compound; symmetry; system; method; remark; result; observed
epsilon-Fe2N-type W2C; -; Cl_C (site 1 of 2), substitution level 1/9; vdW-DF-C09; -; density of states within about 0.4 eV of the Fermi energy 0.551 states/eV per atom; -
BaPd2BiAs; P4mm; -; rVV10; -; density of states within about 0.4 eV of the Fermi energy 0.600 states/eV per atom; -
MgMn6Ge6; P6/mmm; -; r2SCAN+rVV10; -; "density of states within about 0.4 eV of the Fermi energy 0.431 states/eV per atom; DOS spin polarization near E_F -18.71 %; maximum atom-resolved spin moment 2.532 μ_B"; ordered moment 2.02 μB (for Mn, 1.4 K, neutron powder diffraction)
Fe2Co3; I4/mmm; -; DFT-PBE; -; "density of states within about 0.4 eV of the Fermi energy 0.782 states/eV per atom; DOS spin polarization near E_F -59.60 %; maximum atom-resolved spin moment 2.719 μ_B"; -
TaMoS2Se2; P-6m2; neutral Se_S, 24 atoms per supercell; DFT (LDA); doubtful; density of states within about 0.4 eV of the Fermi energy 0.368 states/eV per atom; -
Sn2GeSi; P3m1; neutral Ge vacancy (next to 4 Sn), 32-atom cell; optB88-vdW; -; density of states within about 0.4 eV of the Fermi energy 0.260 states/eV per atom; -
Nb2W2Se5Te3; P3m1; neutral Te_Nb (next to 3 Se and 3 Te), 36 atoms per supercell; TPSS; -; density of states within about 0.4 eV of the Fermi energy 0.357 states/eV per atom; -
Ru2Al3; I4/mmm; Ga_Al (next to 9 Al and 5 Ru), substitution level 1/27; DFT-PBE; -; density of states within about 0.4 eV of the Fermi energy 0.331 states/eV per atom; -
BaHfCCl; R3m; Sr substituting for Ba, 25% Sr; revPBE; -; density of states within about 0.4 eV of the Fermi energy 0.390 states/eV per atom; -
Fe2Pt3Ni3; Pmm2; Pd_Pt (site 2 of 2), with 8.33% palladium; DFT (r2SCAN); -; "density of states within about 0.4 eV of the Fermi energy 0.588 states/eV per atom; DOS spin polarization near E_F -51.79 %; net spin magnetization integrated over the cell 41.11 μ_B; maximum atom-resolved spin moment 3.406 μ_B"; -
GeSi2C2Sn; P3m1; neutral Cu_i, 24 atoms per supercell; DFT-PBEsol; -; density of states within about 0.4 eV of the Fermi energy 0.173 states/eV per atom; -
Ag6InSn; P4/mmm; Al_Sn, substitution level 1/4; DFT-PBEsol; doubtful; density of states within about 0.4 eV of the Fermi energy 0.293 states/eV per atom; -
BaZrAg2Sb4; P4mm; -; DFT-PBEsol; doubtful; density of states within about 0.4 eV of the Fermi energy 0.359 states/eV per atom; -
CrTiHfN3; Imm2; -; DFT (r2SCAN); -; "density of states within about 0.4 eV of the Fermi energy 0.326 states/eV per atom; DOS spin polarization near E_F -16.38 %; maximum atom-resolved spin moment 2.790 μ_B"; -
FeB-type TiSi; -; Sc_Ti, with 25% scandium; DFT (r2SCAN); -; density of states within about 0.4 eV of the Fermi energy 0.462 states/eV per atom; -
MoN; P63/mmc; O_N, with 25% oxygen; rSCAN; -; density of states within about 0.4 eV of the Fermi energy 0.548 states/eV per atom; -
Ti2CN; R-3m; -; DFT-PBEsol; -; density of states within about 0.4 eV of the Fermi energy 0.310 states/eV per atom; -
Sn3Si7; I-4m2; Al substituting for Sn (next to 4 Sn), 6.67% Al; DFT (r2SCAN); -; density of states within about 0.4 eV of the Fermi energy 0.125 states/eV per atom; -
PbGe5; C2/m; -; r2SCAN+D3(BJ); -; density of states within about 0.4 eV of the Fermi energy 0.168 states/eV per atom; -
CuNiSe2; P3m1; -; DFT (r2SCAN); -; density of states within about 0.4 eV of the Fermi energy 0.546 states/eV per atom; -
Pt3SSe3Te2; P3m1; -; DFT-PBE; -; density of states within about 0.4 eV of the Fermi energy 0.304 states/eV per atom; -
NbWMo2S8; Pmm2; neutral W_Mo (site 2 of 2), 24 atoms per supercell; GFN1-xTB (tight binding); -; density of states within about 0.4 eV of the Fermi energy 0.380 states/eV per atom; -
BaYCu2O5; P4/mmm; Li substituting for Cu, 1 in 8; DFT-PBEsol; -; density of states within about 0.4 eV of the Fermi energy 0.465 states/eV per atom; -
Sc4COCl4; -; nanosheet; PW91; -; density of states within about 0.4 eV of the Fermi energy 0.270 states/eV per atom; -